Sn6SiO8 (P63mc): theory against experiment

Lattice constant c: measured: 11.96 Å (diffraction) | calculated: DFT-PBEsol 11.79 Å; DFT-PBE 12.05 Å
Volume: measured: 18.77 Å³/atom (diffraction) | calculated: DFT-PBEsol 17.95 Å³/atom; SevenNet-l3i5 (machine-learned potential) 19.13 Å³/atom; DFT-PBE 19.09 Å³/atom; DFT (r2SCAN) 18.33 Å³/atom; r2SCAN+rVV10 17.88 Å³/atom; HSEsol 17.71 Å³/atom; PET-OMat-S (machine-learned potential) 19.01 Å³/atom; hybrid DFT (HSE06) 18.46 Å³/atom; MACE-MPA-0 (machine-learned potential) 19.17 Å³/atom
Lattice constant a: measured: 7.374 Å (diffraction) | calculated: DFT-PBE 7.405 Å; DFT-PBEsol 7.263 Å